Computed values

α-lithium aluminate in R-3m, #166, neutral Al vacancy, 28-atom simulation cell, with respect to the elemental phases; DFT (PBE) (remark: doubtful: it includes the strain energy of another functional's geometry); formation energy E_f: 11.25 eV
Cs2BrI in P4/mmm, (110) surface, 6.2 Å film; r2SCAN meta-GGA; mean NN distance: 3.707 Å; vertical distance between the film's topmost and bottommost nuclei: 3.371 Å; minimum nearest-neighbour distance: 3.631 Å
trigonal Al5BN4P2 in P3m1, #156; DFT (PBE); DOS near E_F (about ±0.4 eV): 0.116 states/eV per atom
monoclinic Al2In3P3As2 in Cm, #8, neutral In vacancy (site 1 of 3), 30 atoms per supercell; r2SCAN meta-GGA; computed width of the largest electronic gap close to E_F: 1.277 eV; computed energy gap between occupied and unoccupied states: 0.000 eV
tetragonal GeFe2O4 in I4_1/amd, #141, Al-for-Ge substitution, 1 in every 4 substituted; vdW-DF2 (remark: doubtful: it includes the strain energy of another functional's geometry); substitution energy E_sub: -5.20 eV
orthorhombic ordered Ge0.25Si0.75 in Pmn2_1, #31, (100) surface, 11.6 Å film with H-terminated surfaces; DFT (PBEsol); ionization potential: 4.54 eV
nickel monosilicide (NiSi), (001) film, thickness: approx. 11 Å; optB88-vdW; E_vac − E_F: 4.83 eV
Ga13C2, (0001) film, about 12 Å thick, with Sn for the outermost Ga; PBE+D3(BJ); E_vac − E_F: 4.69 eV
rhombohedral bismuth ferrite, Sn-for-Fe substitution, 1 in every 6 substituted; DFT (PBE); unit-cell parameter a: 5.690 Å; lattice constant c: 14.14 Å; average distance from the dopant site to its 6 nearest neighbors: 2.096 Å; lattice volume change on a per-atom basis: 2.946 %
willemite-II Si3N4 in I-43d, C substituting for N, 1 in 16; DFT (PBEsol); unit-cell parameter a: 6.483 Å; average distance from the dopant site to its 3 nearest neighbors: 1.823 Å; lattice volume change on a per-atom basis: 1.180 %
smithsonite (ZnCO3) in R-3c, Sb substituting for Zn, 1 in 8; DFT (PBE); net μ_spin per cell: 1 μB; largest single-site spin moment (m_max): 0.217 μB
tetragonal PdPtSi in I-4m2, #119, neutral Pt antisite on the Si site, 24-atom simulation cell, +3% equibiaxial strain parallel to (001); DFT (PBEsol); DOS near E_F (about ±0.4 eV): 0.427 states/eV per atom
trigonal ZrSSe in P3m1, #156, sheet, N = 4 layers; HSE06@PBE; computed lowest direct bandgap: 2.204 eV
orthorhombic W2RuZr3Si3 in Amm2, #38, (010) surface, thickness t = 6.1 Å; DFT (PBE); surface energy per unit area: 2.57 J/m2
Ti in Cmcm; DFT (PBEsol); volume per atom: 16.6 Å3/atom; vs experimental value: Ti (P63/mmc): volume 17.64 Å³/atom (diffraction)
monoclinic Bi3Sb3SeS2Te6 in Cm, #8; r2SCAN+D4 (remark: doubtful: it includes the strain energy of another functional's geometry); excess enthalpy over a mechanical mixture of R3m BiSbSeTe2 and R3m BiSbSTe2: 2.485 meV/atom
platinum (Pt), neutral interstitial N, 27 atoms per supercell; r2SCAN meta-GGA; DOS near E_F (about ±0.4 eV): 1.196 states/eV per atom
Te2S in C2; PBE+D3 (remark: doubtful: it includes the strain energy of another functional's geometry); mixing energy relative to S and Te in the P3121 structure: 21.41 meV/atom
orthorhombic CdMgB4H16 in Cmm2, #35; DFT (PBEsol); volume per atom: 8.7 Å3/atom
PbIn, (010) film, roughly 10 Å in thickness, a {110} face of the cubic parent, outermost indium substituted with magnesium; DFT (PBEsol); E_vac − E_F: 3.72 eV
zinc-blende AlP in F-43m; PBE0@PBE; computed band gap: 2.93 eV; vs experimental value: band gap 2.5 eV
rhombohedral Nb3HfC4 in R-3m, #166, Cr-for-Nb substitution (site 2 of 2), 1 in every 12 substituted; PET-OMat-S (machine-learned potential); substitution energy E_sub: 1.86 eV
Zr3HfSe4Te4, sheet; HSE06 hybrid DFT; electron affinity (EA): 4.82 eV
HfSiC2 in R3m, (11-20) surface, 9.9 Å film; rev-vdW-DF2; electron affinity (EA): 3.14 eV